DFT results

WSiC$_{2}$ (space group P3m1) | PBEsol | cell volume per atom 11.5 Å3/atom
ZrScAg$_{5}$Hg (space group Amm2) | MACE-MPA-0 (machine-learned potential) | VRH shear modulus G 29.62 GPa | Young's modulus (Voigt–Reuss–Hill average) 78.92 GPa | highest Γ-point phonon frequency of the simulation cell 157.7 cm^-1 | formation energy referenced to the P-6m2 phases of ZrScHg$_{6}$ and ZrScAg$_{6}$ -10.46 meV per atom | ν (Hill average) 0.332 | polycrystalline longitudinal elastic wave velocity v$_{l}$ 3.539 km/s
ordered Hf$_{1.5}$Zr$_{0.5}$CSi (space group Pm) | PBEsol | cell volume per atom 14.0 Å3/atom
titanium disulfide (space group P6$_{3}$/mmc), atomically thin sheet, 1-layer | LDA | cleavage energy E$_{cl}$ 0.31 J m⁻²
ZrSi2-type hafnium disilicide(001) slab, film thickness 3.6 Å | PBEsol | electron work function 4.36 eV; vs experimental value: HfSi2 (Cmcm): work function = 4.51 eV (298 K)
TiVGe$_{4}$ (space group F222) | PBEsol | cell volume per atom 14.8 Å3/atom
Ni$_{3}$Sn$_{4}$(110) slab (space group C2/m), film thickness 3.9 Å | PBE | surface energy γ 1.00 J m⁻²
TiSnS$_{2}$Se$_{2}$ (space group P3m1) | PBE+D3(BJ) | formation energy -0.80 eV per atom
indium phosphide | GFN1-xTB (tight binding) | cell volume per atom 26.7 Å3/atom; vs experimental value: volume = 25.41 Å³/atom (diffraction)
ordered Mg$_{0.8}$Cd$_{0.2}$Se (space group Cm), neutral missing Mg atom (v$_{\mathrm{Mg}}$) (site 3 of 4), supercell size: 30 atoms | PBE0 | theoretical largest gap near E$_{F}$ 2.314 eV | theoretical highest occupied to lowest unoccupied eigenvalue gap 0.627 eV | cell spin magnetic moment 2 Bohr magnetons | highest spin magnetic moment among all atomic sites 0.305 Bohr magnetons
cubic barium stannate | PBE | theoretical band gap 0.83 eV; vs experimental value: band gap = 3.1 eV (perovskite)
lead tetrafluoride (space group I4/mmm), neutral missing F atom (v$_{\mathrm{F}}$) (1-fold site), 25-atom host supercell, Pb-rich regime | PET-OMat-S+D3(BJ) (machine-learned potential) | formation energy -0.69 eV